First-principles data

Calculations on NaAg2TaSe4 [I-42m] with HSE06 yield a calculated minimum vertical gap between the valence and conduction bands of 2.93 eV.
With HSE06+D3, we obtain for CuAlTe2 [I-42d] a calculated minimum vertical gap between the valence and conduction bands of 2.27 eV, a crystallographic density D_x of 5.46 g/cm³ and a ΔE vs. competing phases of -46 meV atom⁻¹. As measured, it has a band gap of 2.06 eV (approximate) and a density of 5.5 g/cm³ (chalcopyrite).
Calculations on Na₃ErCl₆ [P3̄1c] with r2SCAN+rVV10 (remark: 4f levels left out) yield a calculated minimum vertical gap between the valence and conduction bands of 6.18 eV.
Calculations on KLaBe₄N₄ [P4/mcc] with HSE06 yield a calculated minimum vertical gap between the valence and conduction bands of 2.99 eV.
With HSE06, we obtain for dicesium trisulfide (Cs₂S₃) [Cmc2₁] a calculated minimum vertical gap between the valence and conduction bands of 2.47 eV.
With HSE06, we obtain for OsZn₂H₆ [R3̄] a calculated minimum vertical gap between the valence and conduction bands of 4.50 eV.
With HSE06+D3, we obtain for TlBi2O2Cl5 [C2221] a calculated minimum vertical gap between the valence and conduction bands of 3.35 eV and a crystallographic density D_x of 6.30 g/cm³.
With HSE06, we obtain for RaSeS [Fmmm] a calculated minimum vertical gap between the valence and conduction bands of 2.51 eV.
Calculations on In₄TiGe₃O₁₄ [P2₁] with HSE06 yield a calculated minimum vertical gap between the valence and conduction bands of 3.28 eV.
With HSE06, we obtain for rhombohedral double perovskite lead scandium tantalate a calculated minimum vertical gap between the valence and conduction bands of 4.13 eV, a crystallographic density D_x of 8.95 g/cm³ and a ΔE vs. competing phases of 24 meV atom⁻¹.
With HSE06, we obtain for lithium hafnium chloride (Li₂HfCl₆) [P3̄1m] a calculated minimum vertical gap between the valence and conduction bands of 5.34 eV.
Calculations on Y2CI2 [R-3m] with HSE06 yield a calculated minimum vertical gap between the valence and conduction bands of 1.57 eV.
Calculations on LaBe₃N₃ [Pm3̄n] with HSE06 yield a calculated minimum vertical gap between the valence and conduction bands of 3.03 eV.
Calculations on UOF4 [R3m] with HSE06 yield a calculated minimum vertical gap between the valence and conduction bands of 4.76 eV.
With HSE06, we obtain for Cu2ZnHfTe4 [P-42m] a calculated minimum vertical gap between the valence and conduction bands of 1.90 eV.
Calculations on ThZnPN [P3m1] with HSE06+D3 yield a calculated minimum vertical gap between the valence and conduction bands of 2.44 eV, a crystallographic density D_x of 8.04 g/cm³ and a ΔE vs. competing phases of 135 meV atom⁻¹.
With HSE06, we obtain for 2H-zinc selenide a calculated minimum vertical gap between the valence and conduction bands of 2.52 eV. In the lab, it shows a band gap of 2.83 eV (wurtzite).
With HSE06, we obtain for InAlS₃ [Pnnm] a calculated minimum vertical gap between the valence and conduction bands of 3.04 eV.
Calculations on PbSnF₈ [I4̄m2] with HSE06 yield a calculated minimum vertical gap between the valence and conduction bands of 4.18 eV.
Calculations on vacancy-ordered double perovskite potassium hexabromostannate [Fm3̄m] with HSE06 yield a calculated minimum vertical gap between the valence and conduction bands of 2.26 eV.
Calculations on cadmium pyrovanadate (Cd₂V₂O₇) [Fd3̄m] with HSE06 yield a calculated minimum vertical gap between the valence and conduction bands of 2.73 eV.
With r2SCAN, we obtain for RbAcTiO₄ [P4/nmm] a calculated minimum vertical gap between the valence and conduction bands of 2.93 eV.
Calculations on Ca₃PCl₃ perovskite with HSE06 yield a calculated minimum vertical gap between the valence and conduction bands of 2.75 eV.
With HSE06, we obtain for chalcopyrite copper indium sulfide [I4̄2d] a calculated minimum vertical gap between the valence and conduction bands of 1.29 eV, a crystallographic density D_x of 4.67 g/cm³ and a ΔE vs. competing phases of -80 meV atom⁻¹. Experimentally, CuInS2 (I-42d) has a band gap of 1.53 eV (chalcopyrite, single crystal, 300 K, spectroscopic ellipsometry) and a density of 4.75 g/cm³ (chalcopyrite).